First-principles data

crystal; space group; system; experiment; theory; remark; result
AuCuTiZn; #216; -; -; HSE06; -; min. optical phonon freq. at Γ (imag. as negative) 109.0 1/cm
GaGeMn; #129; -2.4% biaxial strain in the (100) plane; unstrained GaGeMn (Cu2Sb type, P4/nmm): ordered moment 1.66 μB (for Mn, M(I) site); r²SCAN; -; "D(E) averaged from about 0.2 eV below to about 0.2 eV above E_F 0.494 states/eV per atom; degree of spin polarisation around E_F -17.25 %; maximum local spin moment 3.112 μ_B; strain energy per atom 8.984 meV/atom; ⟨σ_∥⟩ (tension positive) -4.170 GPa"
FLi6O5P; #216; -; -; SevenNet-l3i5 (machine-learned potential); -; volume 11 Å³ per atom
Al3B2Sb5; #160; -; -; PBEsol; -; calculated bandgap 0.0 eV
LaTaO4; I41/a; +3.6% biaxial strain in the (001) plane, other dimensions held; -; HSE06; -; calculated bandgap 6.3 eV
Hg4S2SeTe; #115; -; -; HSE06; -; formation enthalpy -0.3 eV per atom
Au3MgMo2; #123; -; -; r2SCAN+SOC; -; calculated bandgap 0.0 eV
BeCdHgSe3; #44; -; -; WC; -; m_h* (harmonic average over directions) 0.117 m_0
HgMgSe4Zn2; #121; -; -; B1WC; -; calculated E_g^dir 1.814 eV
KLi2LaP2; P-3m1; -; -; PET-OMat-S+D3(BJ) (machine-learned potential); without LO-TO splitting; top zone-centre optical mode 415 1/cm
InLiO2; #156; -; -; PET-OMAD-S (machine-learned potential); without LO-TO splitting; top zone-centre optical mode 580 1/cm
Au2MgSr; #123; on the lattice of CaMgAu2; -; LDA; doubtful; ⟨v_F⟩ 6.735 10⁵ m/s
Bi4S4I3Cl; Cm; -; -; rVV10; -; electron effective mass 0.65 m_0
KNaNb2O6; #160; -; KNaNb2O6 (alloy, Amm2): Debye temperature 513.1 K (from elastic constants, ultrasonic interferometry at 2.7-10.8 GPa); SevenNet-l3i5 (machine-learned potential); -; "C44 11.05 GPa; maximum phonon frequency at Γ (simulation cell) 883.4 1/cm; Poisson's ratio ν_H in the Hill approximation 0.412; aggregate compressional wave velocity V_P 5.863 km/s; shear sound speed (polycrystalline) 2.268 km/s; Debye temperature derived from elastic moduli 322.7 K"
Mo5Sn; Cmmm; -; -; r2SCAN+D3(BJ); -; D(E) averaged from about 0.2 eV below to about 0.2 eV above E_F 0.836 states/eV per atom
BaGeIn2Zn; #44; -; -; r²SCAN; -; "D(E) averaged from about 0.2 eV below to about 0.2 eV above E_F 0.263 states/eV per atom; directionally averaged bare plasma frequency 3.461 eV; mean ρ_0 × λ over crystal directions 29.74 10⁻¹⁶ Ω m²"
Ba3Ag2Cd2As4; P-3m1; on the lattice of Ba3Au2Cd2As4; -; HSE06; -; min. optical phonon freq. at Γ (imag. as negative) 36.30 1/cm
SrP; P-62m; -; -; LDA; -; calculated E_g^dir 1.002 eV
CsI6InRb2; #146; -; -; rev-vdW-DF2; -; electron effective mass 0.69 m_0
Bi2CaLi4; #166; -; -; PBEsol; -; "calculated density 5.127 g/cm3; nearest-neighbor distance averaged over all atoms 2.861 Å; cell parameter a 4.733 Å; lattice parameter c 24.34 Å; average Bi-site bond length (10 nearest neighbors) 3.032 Å"
RbSbCl3F; P1; -; -; AM05; doubtful; m_h* (harmonic average over directions) 3.073 m_0
RhTa2Zr2; #139; -; -; r2SCAN+D3(BJ)-ATM; -; product of resistivity and electron mean free path along the c direction 18.70 10⁻¹⁶ Ω m²
Al4As3Ga2P3; #25; -; -; r²SCAN; -; "cell parameter a 3.944 Å; unit-cell edge length b 3.944 Å; lattice parameter c 16.68 Å; calculated density 3.615 g/cm3; nearest-neighbor distance averaged over all atoms 2.404 Å"
Bi2CdK4; #166; -; -; PBEsol; -; calculated E_g^dir 0.453 eV